First-principles data

## Bi2AlFeO6 (R3), +3% uniaxial strain along [0001], other dimensions held
HSEsol results
remark: not the ground state
net magnetic moment: 0.5 μB per atom

## BaTaNO₂ (P4/mmm)
r2SCAN meta-GGA results
theoretical band gap: 0.7 eV
measured: BaTaNO2 (cubic perovskite, Pm-3m): band gap = 1.8 eV (powder, diffuse reflectance)

## Cs₂TlBiCl₆ (Fm3̄m)
DFT (PBEsol) results
formation energy: -1.5 eV per atom

## magnesium silicon diphosphide (MgSiP₂) (R3̄m)
SCAN results
density of states within about 0.2 eV of the Fermi level: 0.309 states/eV per atom
mean Fermi velocity: 5.873 10⁵ m/s

## SnGeSi₂O₈ (P3)
r2SCAN meta-GGA results
volume: 18 Å³ per atom

## ZrNbN₂ (P4/mmm), +1% biaxial strain in (001), no Poisson relaxation
DFT (PBEsol) results
density of states within about 0.2 eV of the Fermi level: 0.448 states/eV per atom
energy relative to the unstrained cell: 4.884 meV/atom
mean in-plane stress, positive in tension: 7.035 GPa

## ordered Mg₀.₂₅Zn₀.₇₅S (P3m1), +1.5% biaxial strain in (0001), no Poisson relaxation
DFT (PBEsol) results
energy relative to the unstrained cell: 4.616 meV/atom
mean in-plane stress, positive in tension: 2.385 GPa

## ordered Hf₀.₂₅Zr₀.₇₅O₂ (P4̄m2), under biaxial strain of -4.5% in the (001) plane
PET-OMAD-S (machine-learned potential) results
energy relative to the unstrained cell: 83.36 meV/atom
mean in-plane stress, positive in tension: -28.59 GPa

## InCu7O4 (C2/m)
DFT (PBE) results
mean electron effective mass: 0.23 electron masses

## CaCl2-type calcium dibromide, uniaxial strain ∥ [010]: +1%, transverse dimensions constant
PET-OMat-S (machine-learned potential) results
energy relative to the unstrained cell: 0.238 meV/atom
uniaxial stress, positive in tension: 0.290 GPa

## ordered Zr₀.₅Ti₀.₅O₂ (I4̄m2)
HSE06 hybrid DFT results
theoretical band gap: 3.8 eV
measured: Zr0.5Ti0.5O2 (alloy, Pbcn): band gap = 3.65 eV (diffuse reflectance at room temperature)

## rock-salt SnS (Fm-3m)
DFT (PBEsol) results
shear modulus (Hill average): 32.59 GPa
Young's modulus (Hill average): 83.05 GPa
elastic constant C11: 154.3 GPa
elastic constant C12: 14.78 GPa
elastic constant C44: 18.49 GPa
Poisson's ratio (Hill average): 0.274
measured: SnS (Pnma): shear modulus = 14.5 GPa (ultrasonic pulse echo), Young's modulus = 39.6 GPa (ultrasonic pulse echo), Poisson's ratio = 0.251 (polycrystal, 97% dense, ultrasonic longitudinal and transverse speeds)